Calculated properties

Neutral V_N (site 1 of 3) in hexagonal ordered Hf0.5Zr1.5NbN3 (P-6m2, no. 187) (48-atom supercell, referenced to the pure elements) was studied in DFT-PBEsol, where its ΔEf equals 3.54 eV.

Within PBE+D3(BJ), monoclinic ordered BiSbSe1.5S0.5Te (Pm, no. 6) (remark: doubtful) is found to have an average electron effective mass of 0.14 m₀.

Within PET-MAD-S 1.6 (machine-learned potential), the (100) surface of ZrCuSi2 (P4/nmm) (5.5 Å film) is found to have an E_surf of 2.07 J/m².

Within AM05, cubic ordered Sn0.375Si0.125Ge0.5 (P-43m, no. 215) is found to have an E_f of 0.05 eV per atom.

Within MS2, tetragonal HfO2 (100) (film thickness 8.8 Å) is found to have an E_vac − E_VBM of 5.17 eV.

I_S in cubic MgCo2S4 (Fd-3m, no. 227) (substituted fraction x = 1/16) was studied in hybrid DFT (HSE06) (remark: doubtful: the step to a band edge, which was taken from another method's bands, may not hold here), where its calculated gap between the highest occupied and lowest unoccupied levels equals 0.000 eV.

Within SCAN, a (010) film of WMoSi4 (about 8 Å thick ({001} on the underlying tetragonal axes), with As for the outermost Si) (remark: doubtful) is found to have a near-Fermi-level density of states (DOS, window half-width ≈ 0.2 eV) of 0.741 states/eV per atom.

A neutral C interstitial in CoTe2 (Pnnm) (24-atom cell, Te-rich) was studied in RPBE (remark: doubtful: it includes the strain energy of another functional's geometry), where its ΔEf equals 4.67 eV.

cubic AuPdZn2 (Fm-3m, no. 225) was studied in DFT-PBEsol, where its near-Fermi-level density of states (DOS, window half-width ≈ 0.2 eV) equals 0.321 states/eV per atom and its Fermi velocity averaged over the Fermi surface equals 11.18 10⁵ m/s.

In experiments on Mg0.25Zn0.75O (alloy, P63mc), the band gap is 3.83 eV (film, optical absorption). monoclinic ordered Mg0.25Zn0.75O (010) (Cm, no. 8) (film thickness 4.9 Å) was studied in HSE06@PBE, where its calculated direct gap Eg,dir equals 3.566 eV.

In experiments on Bi2GeO5 (orthorhombic, Cmc21), the optical gap is 3.35 eV (powder, nanostructure, from absorption edge near 370 nm, nanosheet microflowers, UV-vis diffuse reflectance). Neutral V_Bi in orthorhombic Bi2GeO5 (Cmc2_1, no. 36) (32-atom supercell) was studied in hybrid DFT (HSE06), where its calculated widest band gap in the vicinity of the Fermi level equals 2.357 eV, its calculated gap between the highest occupied and lowest unoccupied levels equals 0.841 eV, its total magnetization of the cell equals 1 Bohr magnetons and its maximum local spin moment equals 0.133 Bohr magnetons.

trigonal In2GaAs3 (11-20) (P3m1, no. 156) (film thickness 8.4 Å) was studied in DFT-PBE, where its CBM depth below vacuum equals 3.93 eV.

Neutral V_W in trigonal ordered W0.5Mo0.5SeTe (P3m1, no. 156) (24-atom supercell, referenced to the pure elements) was studied in PET-OMat-S (machine-learned potential) (remark: doubtful: it includes the strain energy of another functional's geometry), where its ΔEf equals 2.56 eV.

Sn substituting for Bi in tetragonal BiOI (P4/nmm) (1 in 8) was studied in PBE+D3(BJ) (remark: doubtful), where its cell length c equals 9.132 Å and its ⟨d⟩ from the doped site to its 4 NNs equals 2.254 Å.

cubic YB12 (001) (Fm-3m, no. 225) (film thickness 7.5 Å) was studied in DFT-PBE, where its E_surf equals 3.73 J/m².

When KI (Fm-3m) is measured, the electron affinity is 1.1 eV. Within DFT (LDA), rock-salt KI (001) (film thickness 10.5 Å) is found to have a CBM depth below vacuum of 1.89 eV.

tetragonal ordered AgI0.5Br0.5 (P4/nmm, no. 129) was studied in DFT-PBE, where its calculated direct gap Eg,dir equals 2.335 eV.

Within DFT (LDA), a sheet of GeBiSbTe4 (R3m) (1 layer) is found to have a cleavage energy Ecl of 0.32 J/m².

Within DFT-PBEsol, B19 TiAu (110) (Pmma, no. 51) (film thickness 6.1 Å) is found to have a magnetic moment of 0.30 μ_B/atom.

orthorhombic InGaAlP3 (Imm2, no. 44) was studied in PBE+D3(BJ), where its reciprocal of the direction-averaged inverse hole effective mass equals 0.243 m₀.

Within DFT-PBEsol, In2AlGaP4 (Cm) is found to have an atomic volume of 22.7 Å3/atom.

Within PBEsol+D3, orthorhombic ordered Sn0.25Ge0.25Si0.5O2 (Cmm2, no. 35) is found to have a calculated widest band gap in the vicinity of the Fermi level of 2.000 eV and a calculated gap between the highest occupied and lowest unoccupied levels of 2.000 eV.

orthorhombic Hf3C2N (Immm, no. 71) was studied in SevenNet-0 (machine-learned potential), where its atomic volume equals 12.3 Å3/atom.

A sheet of TaSnSe4 was studied in DFT-PBEsol, where its lattice parameter a equals 3.604 Å, its lattice parameter b equals 6.733 Å, its mean distance to the closest neighbouring atom equals 2.608 Å, its thickness t measured between outermost atomic centres equals 3.123 Å and its mean bond length at the Se site for 3-fold coordination equals 2.667 Å.